Computed values

With DFT-HSE06, we obtain for GaAl3N4 (C2/m) (at 12 GPa) a calculated bandgap energy of 5.02 eV. In experiments on GaAl3N4 (alloy, P63mc), the band gap is 5.2 eV (film, doped, 295 K, photoluminescence).
With DFT-r2SCAN, we obtain for CuZn3Te4 (P-43m, no. 215) (under biaxial strain of +1% in the (110) plane) an average volume per atom of 27.8 Å3/atom.
With DFT-HSE06, we obtain for CaSnP2 (I-42d, no. 122) a formation energy per atom of -0.55 eV atom⁻¹.
Calculations on Ti4PAsBiSb (P2/m, no. 10) (under biaxial strain of +3% in the (001) plane) with MACE-MPA-0 (machine-learned potential) (remark: without LO-TO splitting) yield a top zone-centre optical mode of 373 cm^-1.
Calculations on YTeI (Pmmn, no. 59) with HSE06+D3 yield a calculated bandgap energy of 2.13 eV.
Calculations on YScAl6 (P-6m2, no. 187) with DFT-r2SCAN yield a ρ(300 K) of 17.4 uOhm cm.
With r²SCAN+rVV10, we obtain for Hf2ZrSe4Te2 (P3m1, no. 156) an average volume per atom of 27.2 Å3/atom.
Calculations on KNa2SbO4 (I-42m, no. 121) with HLE17 yield an electron band mass of 0.71 mₑ.
With DFT-HSE06, we obtain for MgCuPd2 (P4/mmm, no. 123) (in the MgPtPd2 lattice) (remark: without LO-TO splitting) a top zone-centre optical mode of 239 cm^-1.
Calculations on ScRhNiZn (F-43m, no. 216) with DFT-HSE06 yield a mean density of states in a window of roughly ±0.2 eV centred on E_F of 0.421 states/eV per atom, an average Fermi velocity of 3.849 10⁵ m/s, a shear modulus (VRH average) of 42.35 GPa, a modulus of elasticity (Hill average) of 115.9 GPa, an elastic stiffness constant C11 of 170.8 GPa and an elastic stiffness constant C12 of 135.6 GPa.
With DFT-r2SCAN, we obtain for MnPtNi4 (Cmmm, no. 65) an average volume per atom of 11.9 Å3/atom.
With DFT-r2SCAN, we obtain for ordered Ga0.5Al0.5N (P4/mmm, no. 123) (uniaxial strain ε = +3% along [100]) (remark: without LO-TO splitting) a top zone-centre optical mode of 696 cm^-1.
Calculations on Ga2Al4N5P (P3m1) with PET-OMat-S (machine-learned potential) yield an average volume per atom of 12.3 Å3/atom.
Calculations on Ca2Co2BSi (Immm) (-2% biaxial strain in the (100) plane) with DFT-HSE06 (remark: without LO-TO splitting) yield a top zone-centre optical mode of 868 cm^-1.
Calculations on Ag (under biaxial strain of +0.75% in the (110) plane) with DFT-r2SCAN yield an average volume per atom of 17.4 Å3/atom. Experimentally, unstrained Ag (Fm-3m) has a volume of 17.06 Å³/atom (diffraction).
With Stillinger-Weber (force field), we obtain for ordered Hg0.25Zn0.75S0.25Te0.75 (R3m, no. 160) (remark: without LO-TO splitting) a top zone-centre optical mode of 398 cm^-1.
With DFT-r2SCAN, we obtain for Ag3ZrF7 (Cm, no. 8) (in the Ag3TiF7 lattice) a static ε_r of 11.6.
Calculations on Zn2Cd2SSeTe2 (Fmm2) with TASK yield a hole effective mass (harmonic mean over directions) of 0.328 mₑ.
Calculations on NaCuC2 (P4/mmm, no. 123) with evGW0@r²SCAN yield a calculated bandgap energy of 2.23 eV.
Calculations on V2MoIr (Fm-3m) with SG4 (remark: without LO-TO splitting) yield a top zone-centre optical mode of 231 cm^-1.
With DFT-r2SCAN, we obtain for Cs2Li4Br5Cl (I-42m, no. 121) (strained +1.2% in shear between [100] and [001]) an average nearest-neighbor distance ⟨d_NN⟩ of 2.675 Å, a shortest center-to-vertex distance in the Cl coordination polyhedron of 2.393 Å and a maximum distance from Cl to its first-shell neighbors of 2.398 Å.
With DFT-PBEsol, we obtain for Cs2CdZrO4 (I-4) a shear modulus (VRH average) of 11.74 GPa, a modulus of elasticity (Hill average) of 32.19 GPa, an elastic stiffness constant C11 of 83.92 GPa, an elastic stiffness constant C12 of 31.70 GPa and an elastic stiffness constant C13 of 38.63 GPa.
Calculations on YGa2AlN4 (I-4, no. 82) (in the ScGa2AlN4 lattice) with DFT-r2SCAN yield an average nearest-neighbor distance ⟨d_NN⟩ of 1.929 Å and an average distance from the Y site to its 4 nearest neighbors of 2.178 Å.
Calculations on AgAs (P-3m1, no. 164) with HSE12s yield a calculated bandgap energy of 0.00 eV.